MgPbSSe in P4/mmm, no. 123 by PBE => volume 24.8 Å³/atom
AlInO3 in R32, no. 155 by PBE (remark: without LO-TO splitting) => ω_max(Γ) 651 cm⁻¹
SnSi2Ge3 in I-4m2, no. 119 by SevenNet-l3i5 (machine-learned potential) => E_form 0.04 eV/atom
TaTiSi2 in Pm, no. 6, at 5 GPa by r2SCAN+SOC => N(E) within ~0.4 eV of E_F 0.480 states/eV per atom
Nb2ZrHf2N5 in I4mm, no. 107, -0.8% biaxial strain in the (100) plane by PBE (remark: doubtful) => E(ε) − E(0) 2.594 meV per atom
Pt (platinum) in Fm-3m, no. 225 by RPBE => N(E) within ~0.2 eV of E_F 1.966 states/eV per atom, average band velocity magnitude at E_F 3.914 10⁵ m/s, G_Hill 54.59 GPa, Young's modulus (Voigt–Reuss–Hill average) 151.8 GPa, elastic constant C11 286.7 GPa, elastic constant C12 203.3 GPa [measured: shear modulus 61 GPa (fcc), Young's modulus 168 GPa (293 K), C11 347 GPa (fcc), C12 251 GPa (cubic, single crystal, 298 K)]
MgCdZn2S4 in Amm2, +1.2% biaxial strain in the (010) plane by PBEsol => calculated electronic band gap 1.77 eV
ordered Hg0.5Zn0.5S in P3m1, no. 156, -2% uniaxial strain along [11-20] by PET-OMat-S+D3(BJ) (machine-learned potential) => E(ε) − E(0) 1.486 meV per atom, applied uniaxial stress (σ > 0 for tension) -1.083 GPa
SnGe3SSe3 in Pm, +3% uniaxial strain along [001], other dimensions held by LDA => calculated electronic band gap 0.47 eV
cubic potassium hexaiodoplatinate(IV) by PBE (remark: doubtful) => directionally averaged hole effective mass (harmonic mean) 0.858 m0
Al2IrRh in P4/mmm, no. 123 by r2SCAN (remark: without LO-TO splitting) => ω_max(Γ) 431 cm⁻¹
WMoSe4, sheet, +2% biaxial strain in its plane by HSE03 => calculated smallest direct gap 1.727 eV
MoW2S5Se in Cm, no. 8, +2% uniaxial strain along [010] by GFN1-xTB (tight binding) => calculated smallest direct gap 1.990 eV
Ir2BaP2 in I4/mmm, no. 139 by PET-OMAD-S (machine-learned potential) => volume 19.5 Å³/atom [measured: volume 19.58 Å³/atom (diffraction)]
Nb6TaN7 in P-6m2, no. 187, +2.4% biaxial strain in the (0001) plane by PBE => E(ε) − E(0) 26.88 meV per atom, average in-plane stress (tensile positive) 16.01 GPa
NbTaO5 in Pm, no. 6, +1.2% biaxial strain in the (001) plane by PBEsol => lowest Γ-point phonon frequency excluding acoustic modes (imaginary reported as negative) -260.7 cm⁻¹